At the PBEsol level, NiCoF4 (P21/c, monoclinic) (-0.75% uniaxial strain along [010]) shows a calculated E_g^dir of 0.404 eV.
At the r2SCAN level, Li2Na2SSe (R3m, rhombohedral) shows a volume per atom of 21 Å^3/atom.
In experiments on SnSrO3 (Pnma), the volume is 13.07 Å³/atom (diffraction). According to r2SCAN+rVV10, SnSrO3 (P63mc, hexagonal) has a volume per atom of 16 Å^3/atom.
At the PET-OMat-S (machine-learned potential) level, NiSi2 (Fm-3m, cubic) (remark: without LO-TO splitting) shows a highest optical phonon frequency at Γ of 300 cm-1.
At the AM05 level, TiVO4 (Pmn21) (remark: doubtful: it includes the strain energy of another functional's geometry) shows an energy relative to the P21/c phase of 5.91 meV atom⁻¹.
At the PBE+U level, Cr3CaO7 (Pmmn, orthorhombic) shows a formation energy from the elements of -2.2 eV/atom.
At the MACE-MPA-0 (machine-learned potential) level, PbRuO3 (Pm-3m) (at 7.5 GPa) shows a volume per atom of 12 Å^3/atom.
As measured, AlN (F-43m) has a smallest direct gap of 5.93 eV (film, spectroscopic ellipsometry). At the HSE03 level, zinc-blende AlN shows a calculated E_g^dir of 5.076 eV.
At the PBE level, Pt2Ba (Fd-3m, cubic) shows an electronic DOS in a window of about ±0.2 eV centered on the Fermi energy of 0.555 states/eV per atom, an arithmetic mean of the Voigt and Reuss shear moduli of 41.29 GPa, a VRH-averaged elastic modulus E of 109.2 GPa, an elastic stiffness constant C11 of 150.6 GPa, an elastic stiffness constant C12 of 79.00 GPa and an elastic stiffness constant C44 of 45.43 GPa.
At the r2SCAN level, TaW (R-3m) shows an electronic DOS in a window of about ±0.2 eV centered on the Fermi energy of 0.981 states/eV per atom and a mean magnitude of the group velocity on the Fermi surface of 5.223 10⁵ m/s.
At the rev-vdW-DF2 level, GaBP2 (P-6m2, hexagonal) shows a frequency of the lowest Γ-point optical mode (negative values denote imaginary frequencies) of -206.9 cm-1.
According to PET-MAD-S 1.6 (machine-learned potential), GaYInScN4 (P2/m, monoclinic) (+1.6% uniaxial strain along [100], other dimensions held) has a strain energy of 3.024 meV atom⁻¹ and a uniaxial tensile stress (negative in compression) of 4.904 GPa.